{"formula": "Fe3Co4", "sg": "I4/mmm", "xc": "r2SCAN, from the Fermi surface", "average unscreened plasma frequency [eV]": 6.80}
{"formula": "K₂CaPbO₄", "sg": "P2/c, no. 13", "xc": "r2SCAN+rVV10", "average volume per atom [A^3/atom]": 15.5}
{"formula": "AuInO₂", "sg": "P6₃/mmc, no. 194", "case": "V_{O}⁰ defect, O-rich limit", "xc": "r2SCAN meta-GGA", "formation enthalpy [eV]": 2.70}
{"formula": "Sr₅Sn₂Bi", "sg": "I4/mcm, no. 140", "case": "(001) surface plane", "xc": "r2SCAN+rVV10", "specific surface energy [J m⁻²]": 0.62}
{"formula": "In3AsSe3", "sg": "Cm", "xc": "QSGW with the vertex", "quasiparticle band gap from QSGW including vertex corrections [eV]": 1.26, "vertex-corrected QSGW direct band gap [eV]": 1.28}
{"formula": "ThMnAl", "sg": "Imma", "xc": "r2SCAN meta-GGA", "net spin moment [μB per atom]": 0.00}
{"formula": "MnP-type PtGe", "sg": "Pnma, no. 62", "xc": "DFT (PBEsol)", "average volume per atom [A^3/atom]": 16.2, "experiment": "volume 16.14 Å³/atom (diffraction)"}
{"formula": "NiCuZn₂", "sg": "P4/mmm, no. 123", "case": "(102) surface plane, ISPIN = 1", "xc": "r2SCAN meta-GGA", "specific surface energy [J m⁻²]": 1.40}
{"formula": "V₇O₁₃", "sg": "P1̄, no. 2", "xc": "r2SCAN+U+rVV10", "volumetric mass density [g/cm³]": 4.70, "signed distance to the hull of all other phases (positive above) [meV/atom]": 4}
{"formula": "Sm₂RhGe₃", "sg": "Fmmm, no. 69", "xc": "r2SCAN meta-GGA", "volumetric mass density [g/cm³]": 8.11, "signed distance to the hull of all other phases (positive above) [meV/atom]": -1, "D(EF) [per eV per atom]": 0.27}
{"formula": "MnSiO3", "sg": "C2/c", "case": "neutral Mn vacancy", "xc": "r2SCAN+U", "total magnetic moment difference (cell with one vacancy minus perfect cell) [Bohr magnetons]": 3}
{"formula": "Zn₂OTe", "sg": "I4̄2d, no. 122", "xc": "r2SCAN meta-GGA", "shear modulus μ [GPa]": 31, "elastic modulus (E) [GPa]": 84}
{"formula": "CoPSe", "sg": "Pbca, no. 61", "xc": "r2SCAN+rVV10", "B0 [GPa]": 143}
{"formula": "Sc₂Ge₂O₇", "sg": "P2₁/m, no. 11", "case": "(101) surface plane", "xc": "r2SCAN+rVV10", "ionization energy [eV]": 7.45}
{"formula": "Ta₂Cr₂C₃", "sg": "R3̄m, no. 166", "xc": "r2SCAN meta-GGA", "E_form [eV per atom]": -0.37}
{"formula": "Y₃PtAl₃Ge₂", "sg": "P6̄2m, no. 189", "xc": "r2SCAN meta-GGA", "net spin moment [μB per atom]": 0.00}
{"formula": "HoGaGe", "sg": "P6₃/mmc, no. 194", "case": "(202̄3) surface plane", "xc": "r2SCAN meta-GGA", "remark": "perhaps lowered by a distortion", "specific surface energy [J m⁻²]": 0.76}
{"formula": "La2Al2Ge", "sg": "Cmcm", "xc": "r2SCAN meta-GGA", "B0 [GPa]": 67}
{"formula": "Sm₂CoGa₈", "sg": "P4/mmm, no. 123", "xc": "DFT (PBEsol)", "E_form [eV per atom]": -0.52}
{"formula": "CsAg3Te2", "sg": "C2/m", "xc": "HSE06 hybrid DFT", "calculated lowest direct bandgap [eV]": 1.08}
{"formula": "pyrostilpnite (Ag₃SbS₃)", "xc": "r2SCAN+rVV10", "average volume per atom [A^3/atom]": 21.4, "experiment": "volume 21.49 Å³/atom (diffraction)"}
{"formula": "SrLuCuS₃", "sg": "Cmcm, no. 63", "xc": "HSE06 hybrid DFT", "calculated lowest direct bandgap [eV]": 2.49, "calculated Eg (with SOC) [eV]": 2.26}
{"formula": "AgCuInGaTe₄", "sg": "I4̄, no. 82", "case": "Nᵢ defect", "xc": "r2SCAN+rVV10, against HSE06's band edges", "energy of the defect's acceptor level (E_VBM = 0) [eV]": 0.75, "distance of the deepest charge transition level from the closer band edge [eV]": 0.35}
{"formula": "ScZr₂Ga₂", "sg": "P4/mbm, no. 127", "case": "(210) surface plane", "xc": "r2SCAN meta-GGA", "specific surface energy [J m⁻²]": 1.81}
{"formula": "GaAsTe₂", "sg": "R3̄m, no. 166", "xc": "r2SCAN+rVV10", "volumetric mass density [g/cm³]": 6.49, "signed distance to the hull of all other phases (positive above) [meV/atom]": 200, "cohesive energy of the solid [eV per atom]": 2.82, "D(EF) [per eV per atom]": 0.14}
{"formula": "HfZr2SnO8", "sg": "P2", "xc": "r2SCAN meta-GGA", "volumetric mass density [g/cm³]": 6.86, "signed distance to the hull of all other phases (positive above) [meV/atom]": 43, "cohesive energy of the solid [eV per atom]": 6.89}
{"formula": "Pd₃Sn₂Sb", "sg": "Pnma, no. 62", "xc": "r2SCAN+rVV10", "average volume per atom [A^3/atom]": 19.9}
{"formula": "NaSn₃P₃", "sg": "Pmc2₁, no. 26", "xc": "HSE06 hybrid DFT", "calculated bandgap [eV]": 1.66}
{"formula": "Bi2ZnO5", "sg": "Pbca", "xc": "r2SCAN meta-GGA", "B0 [GPa]": 107}
{"formula": "Fe2TiSi", "sg": "Fm-3m", "xc": "HSE06 hybrid DFT", "calculated bandgap [eV]": 1.93, "experiment": "Fe2TiSi (full Heusler L2_1, Fm-3m): band gap 0.4 eV (film, 300 K, optical absorption)"}
{"formula": "Sc8Sb4Se3", "sg": "C2/m", "case": "(001) surface", "xc": "r2SCAN meta-GGA", "specific surface energy [J m⁻²]": 0.50}
{"formula": "TeSO₅", "sg": "P1̄, no. 2", "case": "(101) surface plane", "xc": "r2SCAN meta-GGA", "ionization energy [eV]": 8.12}